First-principles data

| formula | symmetry | case | experiment | method | remark | result |
|---|---|---|---|---|---|---|
| ordered In0.5Ga0.5N | P3m1 | - | - | DFT-PBE | - | volume per atom 14 A^3/atom |
| ordered CdSe0.5Te0.5 | R3m | +2% biaxial strain in the (0001) plane, other dimensions held | - | PET-OMAD-S (machine-learned potential) | - | elastic strain energy 7.586 meV atom⁻¹; average in-plane normal stress (+ tensile, − compressive) 1.877 GPa |
| LiBeBi | P4/nmm | - | - | DFT-PBE | - | calculated Eg (direct) 0.477 eV |
| ordered W0.2Mo0.8S2 | Cm | +3% biaxial strain in the (100) plane | W0.2Mo0.8S2 (alloy): optical gap = 1.82 eV (band-gap emission energy, mechanically exfoliated monolayer, photoluminescence) | DFT-HSE06 | - | calculated energy band gap 1.4 eV |
| ordered In0.5GaAl0.5O3 | R3 | +1.2% biaxial strain in the (0001) plane | - | DFT-PBE | - | calculated Eg (direct) 2.677 eV |
| ScInAl2As4 | P3m1 | -0.75% biaxial strain in the (0001) plane | - | DFT (LDA) | - | electron band mass 1.00 m_0 |
| BiAlO3 | R3m | -2.4% biaxial strain in the (0001) plane | - | DFT-r2SCAN | - | elastic strain energy 17.52 meV atom⁻¹; average in-plane normal stress (+ tensile, − compressive) -10.55 GPa |
| Ni2B | I4/mcm | - | - | DFT-PBEsol | - | near-Fermi-level density of states (DOS, window half-width ≈ 0.2 eV) 0.630 states/eV per atom |
| RbCuVN2 | P-4m2 | on the lattice of KCuVN2 | - | DFT (LDA) | - | magnetic moment per atom 0.0 Bohr magnetons per atom |
| ordered NbTe0.75S0.25Se | - | 2D sheet, +3.2% uniaxial strain along a shortest lattice vector | - | DFT-HSE06 | - | E_vac − EF 5.0 eV |
| ordered Sn0.5Ge0.5S0.5Se1.5 | P3m1 | - | - | GW (G₀W₀@PBE) | - | calculated Eg (direct) 1.068 eV |
| wurtzite AlP | P63mc | - | AlP (zincblende, F-43m): Knoop hardness = 4.9 GPa (300 K) | PBE+D4 | - | elastic modulus C13 43.44 GPa; elastic modulus C33 179.3 GPa; elastic modulus C44 38.51 GPa; polycrystalline Poisson's ratio ν (Hill average) 0.272; Vickers hardness (empirical model) 7.128 GPa; longitudinal wave speed cL in a polycrystal 7.964 km s⁻¹ |
| Hf5CuSn3 | P63/mcm | -2.4% uniaxial strain along [0001] | - | DFT-PBEsol | - | near-Fermi-level density of states (DOS, window half-width ≈ 0.4 eV) 0.686 states/eV per atom; elastic strain energy 8.294 meV atom⁻¹; uniaxial normal stress (compression negative) -5.666 GPa |
| SbVSe2Te2 | P2/m | - | - | DFT (LDA) | - | magnetic moment per atom 0.0 Bohr magnetons per atom |
| HfTiTa2Nb2C6 | P3m1 | -1.2% uniaxial strain along [0001] | - | r2SCAN+SOC | - | near-Fermi-level density of states (DOS, window half-width ≈ 0.4 eV) 0.286 states/eV per atom |
| Al2AgCu | P-6m2 | - | - | DFT-r2SCAN | - | near-Fermi-level density of states (DOS, window half-width ≈ 0.2 eV) 0.296 states/eV per atom; Fermi velocity averaged over the Fermi surface 8.524 10⁵ m/s |
| ordered AlP0.5As0.25Sb0.25 | Cm | on the lattice of Ga4P2AsSb | - | DFT (LDA) | doubtful | electron band mass 0.32 m_0 |
| PbB2CGe | Ima2 | at 9 GPa | - | vdW-DF-cx | - | volume per atom 14 A^3/atom |
| SnGeSiN4 | Pm | -2.4% biaxial strain in the (100) plane | - | DFT-PBE | doubtful | orientationally averaged effective hole mass (harmonic average) 3.019 m_0 |
| Y2GaP3 | P-6m2 | on the lattice of Sc2GaP3 | - | DFT-PBE | - | near-Fermi-level density of states (DOS, window half-width ≈ 0.2 eV) 0.468 states/eV per atom |
| HfSi3O8 | Immm | - | - | MACE-MPA-0+D3(BJ) (machine-learned potential) | - | formation energy from the elements -3.0 eV atom⁻¹ |
| ReO3-type WO3 | - | -1.6% uniaxial strain along [001] | unstrained WO3 (P21/c): volume = 13.22 Å³/atom (diffraction) | WC | - | volume per atom 14 A^3/atom |
| GdScIr4 | F-43m | - | - | PET-OMat-S (machine-learned potential) | - | VRH shear modulus G 76.60 GPa; Young's modulus (Voigt–Reuss–Hill average) 203.7 GPa; elastic modulus C11 275.8 GPa; elastic modulus C12 161.6 GPa; elastic modulus C44 93.26 GPa |
| Cu2MgWO6 | R3 | - | - | DFT-PBEsol | - | formation energy from the elements -1.6 eV atom⁻¹ |